Calculated properties

Task: estimate the DFT-r2SCAN result for Sr₂CoN₂ in I4/mmm.
Answer: shear elastic modulus 42 GPa and elastic modulus (E) 106 GPa

Q: What does DFT-r2SCAN give for Nb₃Al₂ in P4/mbm?
A: The ΔE_f is -0.33 eV atom⁻¹.

Task: estimate the DFT-r2SCAN result for Rh₃In₂S₂ shandite.
Answer: volumetric mass density 8.01 g cm⁻³, energy above the lowest-energy combination of other phases -41 meV atom⁻¹ and DOS at E_F 0.46 per eV per atom

Q: What does DFT-HSE06 give for AlSiS in R-3m?
A: The calculated minimum vertical gap between the valence and conduction bands is 2.13 eV.

Q: What does r2SCAN+rVV10 give for a Tb₃Cu₄Sn₄(121) slab in Immm (remark: perhaps lowered by a distortion)?
A: The surface energy is 1.27 J/m2.

Task: estimate the DFT-r2SCAN result for Fe6CoAl in P4/mmm.
Answer: bulk modulus 174 GPa

Q: What does r2SCAN+rVV10 give for Rb₂K₂OBr₂ in I4/mmm?
A: The shear elastic modulus is 8 GPa and the elastic modulus (E) is 22 GPa.

Task: estimate the DFT-r2SCAN result for Hf₂Co in I4/mcm.
Answer: maximum on-site magnetic moment 0.74 μ_B, magnetization 0.00 T, magnitude of the spin polarization at the Fermi level 0.00 % and E(lowest non-FM order) − E(FM) -23 meV per magnetic atom

Q: What does a photovoltaic cell's simulation (drift-diffusion, with G0W0's gap and AMSET on r2SCAN's bands) give for MgZnTe₂ in Pmn2₁ (light: 450, lifetime: 1, gap: G0W0, bands: semilocal)?
A: The power conversion efficiency under 450 nm laser illumination is 0.00 %.

Task: estimate the DFT-r2SCAN result for FeSiB in Pnnm.
Answer: magnetization M 0.00 μ_B/atom

Q: What does DFT-r2SCAN give for an Y₁₀NiAl₃(10-12) slab in P6₃/mmc?
A: The surface energy is 1.18 J/m2.

Task: estimate the r2SCAN+U+rVV10 result for Cu6MoO8 in R-3.
Answer: ΔE_f -0.98 eV atom⁻¹

Task: estimate the DFT-r2SCAN result for Mn₆Co₅Ge in Pmmm.
Answer: volumetric mass density 8.06 g cm⁻³, energy above the lowest-energy combination of other phases 46 meV atom⁻¹, E_coh 4.10 eV atom⁻¹ and DOS at E_F 0.33 per eV per atom

Task: estimate the r2SCAN with spin-orbit coupling, self-consistent result for MnPd₅ in Cmmm.
Answer: K (self-consistent r2SCAN+SOC) 0.34 MJ/m³ and MCA energy per magnetic atom calculated self-consistently with r²SCAN 0.188 meV

Task: estimate the DFT-HSE06 result for spinel Y₂MgS₄ in Fd-3m.
Answer: calculated minimum vertical gap between the valence and conduction bands 2.76 eV and calculated E_g (with SOC) 2.73 eV
In the lab, Y2MgS4 (phase not stated) shows a band gap of 2.38 eV (monoclinic).

Task: estimate the DFT-r2SCAN result for NaFeAlH₆ in F-43m.
Answer: magnetization M 0.00 μ_B/atom

Task: estimate the DFT-r2SCAN result for Hf₇SiO₁₆ in P1.
Answer: shear elastic modulus 73 GPa and elastic modulus (E) 191 GPa

Task: estimate the r2SCANh result for zinc-blende ZnTe.
Answer: ΔE_f -0.62 eV atom⁻¹
Experimentally, it has a formation enthalpy of -119.2 kJ/mol (experimental value from handbooks).

Q: What does DFT-r2SCAN give for Ca₃AsN in Pnma?
A: The volumetric mass density is 3.26 g cm⁻³, the energy above the lowest-energy combination of other phases is -132 meV atom⁻¹ and the E_coh is 4.08 eV atom⁻¹.

Task: estimate the r2SCANh result for VO2(B) in C2/m.
Answer: volume per atom 11.3 Å³/atom
In the lab, it shows a volume of 11.42 Å³/atom (diffraction).

Task: estimate the DFT-r2SCAN result for epsilon-TiO.
Answer: volume per atom 10.3 Å³/atom
As measured, TiO (Fm-3m) has a volume of 9.11 Å³/atom (diffraction).

Task: estimate the DFT-r2SCAN result for an YMnAl(101) slab in Imma.
Answer: surface energy 1.48 J/m2

Q: What does DFT-r2SCAN give for Li₂LaTa₂O₇ in I4/mmm?
A: The ΔE_f is -3.04 eV atom⁻¹.

Task: estimate the r2SCAN+U result for GeMoO₄ in I4₁md.
Answer: magnetization M 0.33 μ_B/atom